First-principles data

Compound; Symmetry; System; Functional; Remark; Result; experiment
ordered Hf0.75Zr0.25Mn2; P3m1, #156; -; PET-OMat-S (machine-learned potential); -; "G_H 39.91 GPa; E_VRH 110.1 GPa; highest phonon frequency at q = 0 for the cell used in the calculation 295.8 cm-1; ΔH_mix relative to ZrMn2 (P63/mmc) and HfMn2 (P63/mmc) 0.655 meV atom⁻¹; Poisson's ratio (Hill) 0.379; longitudinal sound velocity v_l (polycrystalline) 4.428 km/s"; -
(001)-oriented rock-salt zinc(II) oxide surface; Fm-3m, #225; 4.3-Å-thick slab; PBE; doubtful: it includes the strain energy of another functional's geometry; surface energy γ 0.48 J/m²; -
(110)-oriented copper surface; Fm-3m, #225; 8.7-Å-thick slab; LDA; -; computed electronic band gap 0.00 eV; bulk Cu (Fm-3m): band gap 0 eV (a metal, no gap)
C15 Zn2Hf; Fd-3m, #227; substitutional W on the Hf site (W_Hf), 1 of 8 replaced; PBEsol; -; density of states N(E) averaged over approximately E_F ± 0.4 eV 0.856 states/eV per atom; -